{"formula": "Ge2SSe", "sg": "Pmn21", "case": "+3.6% shear strain between [100] and [001]", "xc": "GW (G₀W₀@PBE)", "theoretical band gap [eV]": 1.26, "observed": "unstrained Ge2SSe (alloy, Pnma): band gap 1.38 eV (polarised absorption and photoreflectance)"}
{"formula": "TaNbCN", "sg": "P4/mmm, tetragonal", "xc": "PET-MAD-S 1.6 (machine-learned potential)", "volume [Å³ per atom]": 11.0}
{"formula": "Mg5Zn2O7", "sg": "C2/m, monoclinic", "case": "+1.5% strain applied along the [010] axis", "xc": "r2SCAN+D4", "theoretical smallest direct gap [eV]": 4.417}
{"formula": "Fe2Co3Ni3", "sg": "Pmmm, orthorhombic", "xc": "EAM (force field)", "lowest optical phonon at the zone centre (negative if imaginary) [cm⁻¹]": 146.7}